Computed values

According to DFT (LDA), Y3InN4 in R-3m (uniaxial strain ε = -0.8% along [0001]) has a calculated energy band gap of 0.81 eV.
At the DFT-HSE06 level, InGa2As3 in Imm2 shows a calculated energy band gap of 0.94 eV.
At the DFT-PBE level, Fe5Mo3 in Im-3m shows a DOS within ~0.2 eV of EF of 1.096 states/eV per atom, a spin polarization ratio near the Fermi energy of 45.02 % and a largest atomic spin magnetic moment of 2.477 μ_B.
According to PET-OMat-S (machine-learned potential), FePdCo2 in P4/mmm has a bulk elastic modulus of 169 GPa.
At the PET-MAD-S 1.6 (machine-learned potential) level, CuGaAsF in I2_12_12_1 shows a lowest optical phonon frequency at Γ (imaginary shown as negative) of 40.72 1/cm.
According to DFT-PBEsol, SRO (SrRuO3) in I4/mcm (remark: doubtful: it includes the strain energy of another functional's geometry) has an E_f of -2.01 eV per atom.
According to LAK, Hf3Zr2C2N3 in Cm (+1.5% biaxial strain in the (100) plane) has a DOS within ~0.2 eV of EF of 0.227 states/eV per atom.
According to DFT-PBE, Li2TaNbO6 in Amm2 has a hole effective mass (harmonic mean over directions) of 3.323 m_e.
At the DFT-HSE06 level, zinc-blende AlP in F-43m shows a calculated energy band gap of 2.31 eV. As measured, it has a band gap of 2.49 eV (300 K, indirect).
At the SevenNet-l3i5 (machine-learned potential) level, YAl3O6 in C2/m shows a bulk elastic modulus of 136 GPa.
According to DFT-PBEsol, Sc3GaN4 in R-3m has a hole effective mass (harmonic mean over directions) of 0.655 m_e.
According to DFT-PBEsol, IrSi2 in Fm-3m (+2.4% [001] uniaxial strain, lateral dimensions fixed) has a DOS within ~0.2 eV of EF of 0.355 states/eV per atom, a mean Fermi speed of 7.857 10⁵ m/s, an elastic strain energy of 5.166 meV per atom and a uniaxial stress σ (positive in tension) of 4.703 GPa.
According to DFT-PBEsol, Ta2NbN3 in P-6 (in the unit cell of Ta2VN3) has a mean nearest-neighbour (NN) spacing of 2.038 Å and a ⟨d⟩ from the Nb site to its 6 NNs of 2.109 Å.
At the DFT-PBEsol level, ordered NaBr0.75Cl0.25 in Pm-3m (at 1 GPa) shows a hole effective mass (harmonic mean over directions) of 0.970 m_e.
At the PBE+D3(BJ) level, WVSe4 in P-6m2 shows a volume of 19.6 Å³ per atom.
According to DFT-PBEsol, SrCaRu2O6 in P4/mmm (remark: doubtful: it includes the strain energy of another functional's geometry) has an E_f of -1.79 eV per atom.
At the PBE+U level, Pb3Mn2O6 in R-3c shows an E_f of -1.60 eV per atom.
At the PET-OMAD-S+D3(BJ) (machine-learned potential) level, a sheet of Al4TeSe2S (+1% uniaxial strain in its plane, at right angles to a shortest lattice vector) shows an elastic strain energy of 0.493 meV per atom and an in-plane uniaxial stress (+ tensile, − compressive) of 0.526 N/m.
At the PBE+D3(BJ) level, NaBiO2 in P4mm shows a volume of 15.2 Å³ per atom. Measurements on NaBiO2 (C2/c) find a volume of 15.60 Å³/atom (diffraction).
At the DFT-PBE level, SiO2 in P6322 (+2.4% biaxial strain in the (0001) plane) (remark: doubtful) shows a hole effective mass (harmonic mean over directions) of 1.696 m_e.
According to SCAN, titanium digermanide (TiGe2) in Cmcm (remark: doubtful: it includes the strain energy of another functional's geometry) has an E_f of -0.47 eV per atom.
At the PET-OMat-S (machine-learned potential) level, InGa5N6 in R3 shows an E_f of -0.40 eV per atom.
At the HSE06@PBE level, a nanosheet of PbPS3 shows a calculated energy band gap of 2.87 eV.
According to DFT-PBEsol, BaPI in Cc has a lowest optical phonon frequency at Γ (imaginary shown as negative) of 36.97 1/cm.